Computed values

| crystal | space group | method | V/N [Å³/atom] | experimental value |
|---|---|---|---|---|
| BaLu2NiO5 | Immm, orthorhombic | hybrid DFT (HSE06) | 13.3 | BaLu2NiO5 (Pnma): volume = 13.13 Å³/atom (diffraction) |
| scheelite-type strontium chromate | - | DFT-PBEsol | 13.6 | SrCrO4 (P21/c): volume = 14.26 Å³/atom (diffraction) |
| Ti4FeRh | P4/mmm | DFT (r2SCAN) | 14.6 | - |
| PbF3 | Fm-3m, cubic | DFT (LDA) | 21.7 | - |
| Ti5NbMo4Co2 | I4/mmm | DFT-PBEsol | 14.6 | - |
| brannerite-type zinc metavanadate | C2/m, monoclinic | DFT (r2SCAN) | 11.0 | ZnV2O6 (C2): volume = 11.07 Å³/atom (diffraction) |
| AgAuHgO4 | P-1, triclinic | DFT-PBEsol | 12.9 | - |
| NbIr3Al2 | P4/mmm, tetragonal | GAM | 14.4 | - |
| FeCo6NiPd | Cm, monoclinic | EAM (force field) | 11.7 | - |
| Cu2SiS3 | Imm2, orthorhombic | PET-OMat-S (machine-learned potential) | 17.8 | - |
| LaPt4CuGa2 | C2/m, monoclinic | DFT (r2SCAN) | 17.4 | - |
| Y8CoAgAu | Cm, monoclinic | DFT (r2SCAN) | 26.6 | - |
| strontium indate | Fd-3m, cubic | r²SCANh | 15.0 | SrIn2O4 (Pnma): volume = 13.10 Å³/atom (diffraction) |
| MgCd2Se3 | C2, monoclinic | MACE-MPA-0 (machine-learned potential) | 25.7 | - |
| MgLaSn | I4/mmm, tetragonal | DFT-PBEsol | 27.9 | - |
| PdNi3 | R-3m, rhombohedral | EAM (force field) | 12.1 | - |
| ordered InGa0.5Al0.5O3 | P1, triclinic | DFT (r2SCAN) | 11.7 | - |
| Rb2PdSe2 | Immm | MACE-MPA-0 (machine-learned potential) | 30.6 | - |
| ordered Sn0.5Si0.25Ge0.25SSe | P1, triclinic | rev-vdW-DF2 | 22.7 | - |
| YHf5N6 | C2/m | DFT (r2SCAN) | 12.0 | - |
| CoIrPt2Si2 | P-4m2, tetragonal | DFT (r2SCAN) | 13.7 | - |
| MoWPt2 | C2/m | DFT (r2SCAN) | 15.2 | - |
| Ag3Hg2In3Se8 | P-4, tetragonal | PET-MAD-S 1.6 (machine-learned potential) | 28.4 | - |
| L12 AlCu3 | - | DFT-PBEsol | 12.0 | - |
| HfRhSi | Pnma, orthorhombic | PET-OMat-S (machine-learned potential) | 15.9 | - |
| YScCuS2Te2O14 | P1, triclinic | DFT (r2SCAN) | 12.8 | - |
| In2BiSb | P4mm | rVV10 | 31.3 | - |
| Co4NiPtAl6 | C2/m, monoclinic | r²SCAN+rVV10 | 12.0 | - |
| WNi3 | P63/mmc | DFT (r2SCAN) | 11.7 | - |
| Zr7TaCo2Ni2 | Cmm2, orthorhombic | MACE-MPA-0 (machine-learned potential) | 18.1 | - |
| SrP3 | C2/m, monoclinic | DFT-PBEsol | 21.2 | - |
| FePd3Cu | Cmcm, orthorhombic | DFT (r2SCAN) | 13.8 | - |